Simulation summary

PBEsol0 gives Cs2AgRhCl6 in Fm-3m a calculated smallest direct gap of 3.008 eV.

PBE0 gives LaInSe2 in P21 a calculated smallest direct gap of 1.129 eV, a shear modulus (Hill average) of 26.74 GPa, a Young's modulus (Hill average) of 59.82 GPa, a Poisson's ratio (Hill average) of 0.119, a longitudinal speed of sound in a polycrystal of 3.182 km/s and a transverse speed of sound in a polycrystal of 2.093 km/s.

B1WC predicts that Mg2CdZnS4 in R3m has a calculated smallest direct gap of 2.278 eV.

DFT-HSE06 gives B3P2Sb in P-4m2 a calculated smallest direct gap of 0.795 eV.

evGW0@r2SCAN predicts that CsRbH2Br4 in I422 has a calculated smallest direct gap of 7.345 eV.

PBE0 predicts that BiPO4 in Cmcm (at a pressure of 8 GPa) has a calculated smallest direct gap of 6.413 eV.

HSEsol predicts that 3C-AlN (-2% strain applied along the [110] axis) has a calculated smallest direct gap of 5.635 eV, an energy relative to the unstrained cell of 4.527 meV/atom and a uniaxial stress, positive in tension of -7.164 GPa. Experimentally, AlN (F-43m) has a smallest direct gap of 5.93 eV (film, spectroscopic ellipsometry).

GW (G0W0 from HSE06) predicts that SrO2 in Cmcm (+1.5% strain applied along the [001] axis) has a calculated smallest direct gap of 6.248 eV.

DFT-HSE06 gives LaTlS2 in R3m a calculated smallest direct gap of 3.361 eV.

AM05 predicts that Li2GeMoN4 in I-4 has a calculated smallest direct gap of 1.566 eV.

r2SCAN0 predicts that AlAsSiS in P3m1 has a calculated smallest direct gap of 3.719 eV.

DFT (LDA) gives YInO2S in P4mm a calculated smallest direct gap of 1.751 eV.

DFT-PBEsol gives K2GeBr4 in C2/m (-0.5% (001) biaxial strain) a calculated smallest direct gap of 2.486 eV.

sX-LDA predicts that Ga5Sb3Te3 in Pmm2 has a calculated smallest direct gap of 0.392 eV.

DFT-HSE06 predicts that SrYScTe4 in P2/m (+0.8% (001) biaxial strain) has a calculated smallest direct gap of 1.320 eV, an energy relative to the unstrained cell of 0.971 meV/atom and a mean in-plane stress, positive in tension of 0.535 GPa.

revTPSS predicts that K3TaSeTe3 in R3m (+0.8% uniaxial strain along [1-100]) has a calculated smallest direct gap of 1.474 eV.

DFT (LDA) gives Ca2HgF6 in Immm (-2.4% (001) biaxial strain) a calculated smallest direct gap of 2.805 eV.

DSH+SOC predicts that Y3Se2SF3 in R32 has a calculated smallest direct gap of 2.807 eV.

DFT-HSE06 predicts that PbTiF6 in Fm-3m (+3% [001] uniaxial strain, lateral dimensions fixed) has a calculated smallest direct gap of 5.620 eV.

DFT-HSE06 predicts that PbTi2O5 in Pmmn (at a pressure of 3 GPa) has a calculated smallest direct gap of 3.568 eV.

DFT-HSE06 gives ZrTi2SSe5 in P3m1 (on the lattice of ZrSn2SSe5) a calculated smallest direct gap of 0.980 eV.

DFT-HSE06 gives Rb3K3OSe2 in Fmm2 (constrained to the Rb3K3OTe2 lattice) a calculated smallest direct gap of 1.789 eV.

DFT-r2SCAN gives AgAlS2 in R3m a calculated smallest direct gap of 2.242 eV. Experimentally, AgAlS2 (I-42d) has a band gap of 3.13 eV (single crystal, room-temperature gap).

WC predicts that NaSbSe2 in R-3m has a calculated smallest direct gap of 0.881 eV. Experiment gives NaSbSe2 (Fm-3m) a band gap of 1.3 eV (298 K, approximate).